At the anisotropic Eliashberg theory in PBEsol level, BeScSi (P6$_3$/mmc, No. 194) shows a superconducting temperature by anisotropic Eliashberg theory of 0.2 K. According to anisotropic Eliashberg theory in PBEsol, SrAl3Si (P4/mmm) has a superconducting temperature by anisotropic Eliashberg theory of 2.2 K. According to anisotropic Eliashberg theory in PBEsol, TlSc$_2$C (P6$_3$/mmc, No. 194) has a superconducting temperature by anisotropic Eliashberg theory of 0.0 K. According to anisotropic Eliashberg theory in PBEsol, Ca$_3$Li$_4$Si$_4$ (Immm, No. 71) has a superconducting temperature by anisotropic Eliashberg theory of 5.6 K. At the anisotropic Eliashberg theory in PBEsol level, PtIrLu$_2$ (Fm-3m, No. 225) shows a superconducting temperature by anisotropic Eliashberg theory of 0.0 K. At the anisotropic Eliashberg theory in PBEsol level, CuS$_2$ (copper disulfide) (Pnnm, No. 58) shows a superconducting temperature by anisotropic Eliashberg theory of 0.5 K. Experimentally, CuS2 (Pa-3) has a superconducting temperature of 1.5 K (by resistivity and heat capacity, on a single crystal). At the anisotropic Eliashberg theory in PBEsol level, CsCl-type TlYb shows a superconducting temperature by anisotropic Eliashberg theory of 0.0 K. According to anisotropic Eliashberg theory in PBEsol, Ga$_2$Tc$_2$LaB (P4/mmm, No. 123) has a superconducting temperature by anisotropic Eliashberg theory of 0.1 K.